Calculated properties

SCAN+rVV10 predicts that t-selenium (+1.5% [112̄0]/[0001] shear strain) (remark: doubtful: it relaxed to a cell whose proportions differ from the given one's by over 8%) has an energy at which optical absorption first reaches 10 per micrometre of 1.620 eV, a reflectivity R(λ = 589 nm) of 34.75 %, a refractive index at a wavelength of 589 nm of 3.768, an extinction coefficient κ (λ = 589 nm) of 0.604, a refractive index at a wavelength of 193 nm of 1.642 and an extinction coefficient κ (λ = 193 nm) of 1.269. As measured, unstrained Se (hexagonal, P3121) has a refractive index of 2.5 (in the basal plane, absorption-edge study).
HSE06 predicts that CuNi₆Ir (P4/mmm, #123) has a density of states within about 0.2 eV of the Fermi energy of 0.337 states/eV per atom, a spin polarization ratio near the Fermi energy of -22.22 % and a maximum local spin moment of 0.983 μ_B.
r2SCAN+D3(BJ) gives Si₂H₄O₂SSe (Pc, #7) (under 1 GPa) a calculated direct gap E_g,dir of 3.592 eV.
PBEsol predicts that Mn₂ScCaGe₂ (P3̄m1, #164) (FM configuration) has a magnetic moment per atom of 1.02 μB/atom.
r²SCAN predicts that AlLuH₆ (R3̄m, #166) (under 6 GPa) (remark: doubtful) has a hole effective mass m_h* harmonically averaged over directions of 0.451 m_0.
SevenNet-0 (machine-learned potential) gives AgRb₂Cl (Cmcm, #63) a lowest zone-center optical phonon frequency (negative if imaginary) of 33.03 cm^-1.
rev-vdW-DF2+U predicts that VMnKF₆ (P312, #149) has a magnetic moment per atom of 0.78 μB/atom.
SevenNet-l3i5 (machine-learned potential) gives CoCr₈ (I4/mmm, #139) (uniaxial strain ε = -1.2% along [100]) a strain energy E_s of 0.687 meV per atom and a uniaxial stress (+ tensile, − compressive) of -1.612 GPa.
vdW-DF gives ReWMoTaSe₈ (Pmm2, #25) a V/N of 23.4 Å^3/atom.
TM predicts that ordered VS₁.₅Te₀.₂₅Se₀.₂₅ (P1, #1) has a density of states within about 0.4 eV of the Fermi energy of 0.437 states/eV per atom, a spin polarization ratio near the Fermi energy of -33.38 % and a maximum local spin moment of 0.861 μ_B.
PET-OMat-S (machine-learned potential) gives Cs2ZrI6 (Fm-3m) a V/N of 48.3 Å^3/atom.
TPSSh predicts that wurtzite zinc oxide (P6₃mc, #186) (+2.25% [112̄0]/[11̄00] shear strain) has a calculated band-gap energy of 1.69 eV. Measurements on unstrained ZnO (P63mc) find a band gap of 3.4 eV (298 K).
HSE06+D3(BJ) gives C₁₀H₂Cl₂O₂S₂ (P2₁/c, #14) (under 2 GPa) a calculated direct gap E_g,dir of 1.240 eV.
SevenNet-0 (machine-learned potential) predicts that In₄GaN₄Bi (R3m, #160) has a V/N of 18.7 Å^3/atom.
r²SCAN predicts that Ga4SnSb2Te (Fmm2) (+2.4% biaxial strain in the (001) plane) has a length of lattice vector a of 8.936 Å, a b lattice parameter of 26.75 Å, a c lattice constant of 12.13 Å, a ρ of 5.283 g cm⁻³, a nearest-neighbor distance averaged over all atoms of 2.664 Å and a shortest bond length from Sn to its first coordination sphere of 2.621 Å.
r2SCAN+D3(BJ) gives Re2VS4Se2 (P3m1) a calculated band-gap energy of 0.00 eV.
PBEsol gives BaSrZr2O6 (Imm2) (-1% uniaxial strain along [100]) a strain energy E_s of 1.089 meV per atom and a uniaxial stress (+ tensile, − compressive) of -2.264 GPa.
SevenNet-l3i5 (machine-learned potential) predicts that CoFeY (Imma, #74) has a formation energy from the elements of -0.20 eV/atom.
r2SCAN+rVV10 gives V2WSiGe5 (P1) (-3.6% uniaxial strain along [010]) a V/N of 13.9 Å^3/atom.
PET-MAD-S 1.6 (machine-learned potential) gives Sc2In3AlN6 (P3m1) (+2.4% biaxial strain in the (0001) plane) a strain energy E_s of 18.41 meV per atom and a mean in-plane stress (negative in compression) of 10.36 GPa.
r²SCAN gives Ga₆P₄SbAs (C222, #21) a formation energy from the elements of -0.43 eV/atom.
rVV10 predicts that SnTiS₂Se₂ (Cm, #8) (uniaxial strain ε = -2.4% along [010]) has a density of states within about 0.2 eV of the Fermi energy of 0.199 states/eV per atom, a strain energy E_s of 4.202 meV per atom and a uniaxial stress (+ tensile, − compressive) of -2.413 GPa.
HSE06 predicts that AuCs₄I₂Cl (P1̄, #2) (lattice parameters set to Rb₄AuI₂Cl values) has a calculated direct gap E_g,dir of 3.941 eV.
PET-OMat-S (machine-learned potential) predicts that CoAu2AgIn2 (R3m) has a lowest zone-center optical phonon frequency (negative if imaginary) of 28.30 cm^-1.
SCAN gives Pb₂ZrCaO₆ (P4mm, #99) a formation energy from the elements of -2.28 eV/atom.
WC predicts that CdAg₂SiSSe₃ (Cm, #8) has a formation energy from the elements of -0.34 eV/atom.
PBEsol predicts that V₂MnB₄ (Immm, #71) has a density of states within about 0.2 eV of the Fermi energy of 0.400 states/eV per atom, a spin polarization ratio near the Fermi energy of 1.28 %, a maximum local spin moment of 1.498 μ_B, a magnetocrystalline anisotropy energy (positive for an easy axis) of 0.009 meV per atom, a magneto-crystalline anisotropy energy (MAE) per volume (positive values favour an easy axis) of 0.183 MJ/m³ and an orbital magnetic moment of the most magnetic element of -0.014 μ_B.
r²SCAN predicts that CsPbCO₃H (P6̄m2, #187) has a length of lattice vector a of 5.457 Å, a c lattice constant of 4.869 Å, a ρ of 5.304 g cm⁻³, a nearest-neighbor distance averaged over all atoms of 1.872 Å, a shortest bond length from C to its first coordination sphere of 1.294 Å and a longest C–neighbour distance in the first coordination sphere of 1.294 Å.
PBEsol gives SrHOBr (P6₃mc, #186) a C13 of 20.40 GPa, a C33 of 62.77 GPa, a C44 of 9.90 GPa, a Hill-averaged Poisson ratio of 0.326, a polycrystalline longitudinal sound velocity of 3.803 km s⁻¹ and an isotropic aggregate V_S of 1.933 km s⁻¹.
HSE06+D3(BJ) predicts that C₆H₈N₂O₂ (P2₁/c, #14) has a calculated band-gap energy of 3.25 eV.
HSE06 predicts that SnAg₂MgTe₄ (Aem2, #39) has a ρ of 5.345 g cm⁻³, a nearest-neighbor distance averaged over all atoms of 2.774 Å, a length of lattice vector a of 9.183 Å, a b lattice parameter of 9.212 Å and a c lattice constant of 12.77 Å.
r²SCAN predicts that orthorhombic-II hafnia (+3% (001) biaxial strain) has a V/N of 10.1 Å^3/atom. In the lab, unstrained HfO2 (P21/c) shows a volume of 11.53 Å³/atom (diffraction).